| compound | symmetry | system | measured | method | average volume per atom [Å³ per atom] |
|---|---|---|---|---|---|
| CoAuIn4 | R-3m | -2.4% biaxial strain in the (10-10) plane | - | PBE | 22 |
| Ga4AlN5 | I-4 | - | - | GFN1-xTB (tight binding) | 13 |
| MgZnGe2O6 | R3 | - | - | PBEsol | 10 |
| zinc blende boron nitride | - | - | volume = 5.91 Å³/atom (diffraction) | PBEsol | 6 |
| wolframite nickel tungstate | - | without spin polarization | NiWO4 (P2/c): volume = 10.65 Å³/atom (diffraction) | PBE | 11 |
| GaAlO3 | R3m | - | - | rSCAN | 10 |
| Re2HgGa | P4/mmm | - | - | r2SCAN | 16 |
| Hg2TeS | P-4m2 | - | - | PET-OMAD-S (machine-learned potential) | 30 |
| KNaSe | F-43m | - | KNaSe (Pnma): volume = 28.00 Å³/atom (diffraction) | PBE+D3(BJ)+SOC | 31 |
| OsO4 | C2/c | - | OsO4 (C2): volume = 16.43 Å³/atom (diffraction) | rev-vdW-DF2 | 16 |
| Zn2SeTe | P3m1 | - | - | r2SCAN | 26 |
| NaBaIn2GaP4 | P-42m | -3% uniaxial strain along [001] | - | PBE | 28 |
| cinnabar-type cadmium telluride | - | - | CdTe (F-43m): volume = 34.01 Å³/atom (diffraction) | PBE | 32 |
| Fe4Co2PtNi | C2/m | (001) plane strained biaxially by -1% | - | EAM (force field) | 11 |
| Mn3InC | Pm-3m | - | - | PBEsol | 12 |
| KInOSe | Pmm2 | - | - | MACE-MPA-0 (machine-learned potential) | 26 |